Computed values

When Sr2HfSnO6 (P4/mmm) (pressure: 6 GPa) is calculated with PBEsol, the arithmetic mean of the Voigt and Reuss shear moduli is 106.7 GPa, the Young's modulus (Voigt–Reuss–Hill average) is 270.4 GPa, the C11 is 331.9 GPa, the C12 is 158.7 GPa and the C13 is 94.46 GPa.
When InGaAlN3 (P3m1) is calculated with r2SCAN (remark: doubtful), the directionally averaged hole effective mass (harmonic mean) is 0.461 m₀.
When Sr2Ca2As2O (Cmm2) (-2% isotropic strain within the (100) plane) is calculated with PBEsol, the volume per atom is 23.9 Å^3/atom.
When FeCoNi (P3m1) is calculated with PBEsol, the net spin moment is 1.57 μB per atom. In experiments on Fe0.333Co0.333Ni0.333 (alloy, Fm-3m), the saturation moment per atom is 1.702 μB (5 K, SQUID magnetometry).
We ran PBE+D3(BJ) on WMoS2Se2 (P-6m2) and found that its directionally averaged hole effective mass (harmonic mean) is 0.753 m₀, its arithmetic mean of the Voigt and Reuss shear moduli is 46.17 GPa, its Young's modulus (Voigt–Reuss–Hill average) is 110.6 GPa, its C11 is 218.5 GPa and its C12 is 45.54 GPa.
When Ta2NbN3 (P-6) (-2.4% biaxial strain in the (0001) plane) is calculated with PBE, the volume per atom is 11.2 Å^3/atom.
When Re2MoO9 (Cmmm) is calculated with CHGNet 0.3.0 (machine-learned potential), the bulk modulus B is 142 GPa.
When pyrite-type PdSe2 (+4.5% isotropic strain within the (001) plane) is calculated with r2SCAN+rVV10, the electronic density of states near the Fermi level (within about 0.4 eV) is 0.528 states/eV per atom.
We ran PBEsol on Zn5S2Se2Te (R3m) (+1.6% biaxial strain in the (0001) plane, other dimensions held) and found that its avg. NN distance rNN is 2.414 Å, its distance from selenium to the closest atom in its first coordination shell is 2.438 Å and its largest Se–ligand distance in the first coordination shell is 2.467 Å.
When GaB2N2P (P3m1) (pressure: 12 GPa) is calculated with LDA, the theoretical direct band gap is 1.111 eV.
We ran optB88-vdW on ScTaO4 (P21/c) and found that its average electron effective mass is 1.44 m₀.
We ran PBEsol on TiTaAlC (P-3m1) (-3% isotropic strain within the (0001) plane) and found that its lattice strain perpendicular to the (0001) planes is 1.793 %.
We ran PET-OMAD-S (machine-learned potential) on CaF2-type PtGa2 (using the PtAl2 cell parameters) and found that its bulk modulus B is 135 GPa.
When ZrGeO4 (Cmmm) is calculated with PET-OMAD-S (machine-learned potential), the bulk modulus B is 215 GPa. As measured, ZrGeO4 (I41/a) has a bulk modulus of 238 GPa.
When Nb8CN7 (C2/m) (-0.5% [100] uniaxial strain) is calculated with r2SCAN, the volume per atom is 10.7 Å^3/atom.
We ran PBE on ZrBrCl (P4/nmm) (using the TiBrCl cell parameters) and found that its avg. NN distance rNN is 2.774 Å and its average distance from the Zr site to its 8 nearest neighbors is 2.806 Å.
We ran PBE on Cu5NiSn2 (Pmm2) (+0.8% [010] uniaxial strain) and found that its electronic density of states near the Fermi level (within about 0.2 eV) is 0.355 states/eV per atom, its elastic strain energy is 0.373 meV atom⁻¹ and its uniaxial stress (tension positive) is 1.033 GPa.
When GeSi3 (P2/m) (+0.8% isotropic strain within the (001) plane) is calculated with GFN1-xTB (tight binding) (remark: without LO-TO splitting), the highest phonon wavenumber at q = 0 (without LO–TO splitting) is 437 cm^-1. Measurements on Si0.75Ge0.25 (diamond-type random alloy, Fd-3m) find a highest zone-centre phonon of 502 cm⁻¹ (film, 300 K, Raman scattering).
We ran MACE-MPA-0 (machine-learned potential) on Ge3Si3N8 (R3) (+1.5% [0001] uniaxial strain) and found that its elastic strain energy is 2.801 meV atom⁻¹ and its uniaxial stress (tension positive) is 5.511 GPa.
We ran PBEsol on In2AlN3 (Cmc21) (-3% uniaxial deformation along [010], cell otherwise fixed) and found that its avg. NN distance rNN is 1.962 Å, its distance from indium to the closest atom in its first coordination shell is 2.127 Å and its largest In–ligand distance in the first coordination shell is 2.146 Å.
We ran GW (G0W0 from PBE) on BN (P63/mmc) (initialized in the NiAs-type phase) and found that its theoretical Eg is 2.02 eV. When BN (hexagonal, P63/mmc) is measured, the band gap is 5.96 eV.
When BeBrCl (Ima2) (+2% uniaxial strain along [001], other dimensions held) is calculated with LDA (remark: doubtful), the directionally averaged hole effective mass (harmonic mean) is 4.006 m₀.
When MgNi3CuP10 (R3m) is calculated with PBE, the net spin moment is 0.00 μB per atom.
When MgZnAl4O8 (F-43m) (+3.6% biaxial strain in the (001) plane, other dimensions held) is calculated with HSE06@PBE, the theoretical direct band gap is 5.481 eV.
When Hf3NbO8 (P-4m2) is calculated with r2SCAN, the crystallographic density Dx is 9.654 g/cm3, the avg. NN distance rNN is 2.046 Å, the unit cell dimension a is 3.558 Å, the c is 10.28 Å and the average distance from the Nb site to its 4 nearest neighbors is 2.034 Å.
When wurtzite GaN (P63mc) is calculated with AM05, the average electron effective mass is 0.16 m₀. Measurements on it find an electron mass of 0.2 m_e (wurtzite, 300 K).
When Sn2Zn3SeTe4 (Cm) is calculated with PET-MAD-S 1.6 (machine-learned potential), the formation enthalpy is -0.35 eV/atom.
We ran r2SCAN on YGaAl2N4 (C2/m) and found that its unit cell dimension a is 10.19 Å, its length of lattice vector b is 3.057 Å, its c is 5.323 Å, its crystallographic density Dx is 5.458 g/cm3, its avg. NN distance rNN is 2.051 Å and its conventional unit cell angle β is 99.79 degrees.
We ran PET-OMAD-S (machine-learned potential) on Pb5Sn5S6Te4 (Cm) and found that its formation enthalpy is -0.41 eV/atom.
When HfSnS2Se2 (P3m1) (-1.5% [11-20] uniaxial strain) is calculated with LDA, the theoretical Eg is 0.42 eV.
When Be3InPBi2 (P-6m2) is calculated with PBEsol, the theoretical Eg is 0.00 eV.
We ran PBE on RbAgAu6S4 (Cm) (+2% uniaxial strain along [010]) and found that its largest Ag–ligand distance in the first coordination shell is 2.858 Å and its avg. transverse strain εT is -0.481 %.